Calculated properties

PBE0 predicts that YScN2 (P4/mmm) (-0.8% uniaxial strain along [110]) (remark: doubtful: the step to a band edge, which was taken from another method's bands, may not hold here) has a theoretical bandgap of 1.7 eV. MACE-MPA-0 (machine-learned potential) gives Al2PAs (F-43m) a bulk modulus B_0 of 91 GPa. GGA-PBEsol predicts that K2NiO2 (I4/mmm) (biaxial ε_∥ = -2%, (001) plane) has an a-axis length of 3.840 angstrom, a lattice constant c of 12.76 angstrom, a calculated density of 2.981 g/cc, a ⟨d_NN⟩ of 2.103 angstrom, a shortest center-to-vertex distance in the O coordination polyhedron of 1.686 angstrom and a maximum first-shell bond length around oxygen of 1.686 angstrom. In experiments on unstrained K2NiO2 (I4/mmm), a = 3.953, c = 12.838 Å (diffraction). GGA-PBE predicts that CsCl-type ruthenium monosilicide has a volume of 13 Å³ per atom. MACE-MPA-0 (machine-learned potential) predicts that MgZn2O3 (Cc) (uniaxial strain ε = -4.5% along [001]) has a volume of 12 Å³ per atom. DFT-LDA gives a two-dimensional crystal of BiSbSe3 (+2.4% in-plane biaxial strain) (remark: doubtful) a hole effective mass m_h* harmonically averaged over directions of 0.881 m₀. r²SCAN gives NbWFe2Ga4Ge4 (I-42m) (remark: not the ground state) a theoretical bandgap of 0.0 eV. GGA-PBEsol predicts that ThNi2Ge2 (I4/mmm) (-0.75% biaxial strain in the (001) plane) has a density of states N(E) averaged over approximately E_F ± 0.2 eV of 0.596 states/eV per atom, a strain energy E_s of 1.225 meV atom⁻¹ and an average in-plane normal stress (+ tensile, − compressive) of -1.644 GPa. GGA-PBEsol gives CuPt-ordered InGaSb2 (R3m) (+1% biaxial strain in the (11-20) plane) a lattice constant c of 22.16 angstrom, a calculated density of 5.554 g/cc, a ⟨d_NN⟩ of 2.705 angstrom, a shortest center-to-vertex distance in the Sb coordination polyhedron of 2.663 angstrom, a maximum first-shell bond length around antimony of 2.838 angstrom and an out-of-plane strain ε_⊥ for the (11-20) orientation of -0.654 %. PET-OMat-S+D3(BJ) (machine-learned potential) predicts that Te2As2S (C2/m) (+2.4% biaxial strain in the (100) plane) has a strain energy E_s of 6.543 meV atom⁻¹ and an average in-plane normal stress (+ tensile, − compressive) of 1.666 GPa. r²SCAN predicts that Y3InN4 (R-3m) has an E_form of -1.5 eV atom⁻¹. DFT-LDA predicts that NiCo2AgAl2 (P-4m2) (in the NiCo2CuAl2 lattice) has a theoretical bandgap of 0.0 eV. HSE06@PBE predicts that a two-dimensional crystal of ordered SnS1.25Se0.75 (+4.8% in-plane biaxial strain) has a theoretical minimum direct band gap of 1.949 eV. GGA-PBE gives PrLa4Co10P10 (I4/mmm) a volume of 16 Å³ per atom. HSE predicts that Cs2HfI6 (Fm-3m) has a theoretical bandgap of 3.2 eV. r²SCAN predicts that InAlAsBi (P3m1) has a density of states N(E) averaged over approximately E_F ± 0.2 eV of 0.083 states/eV per atom.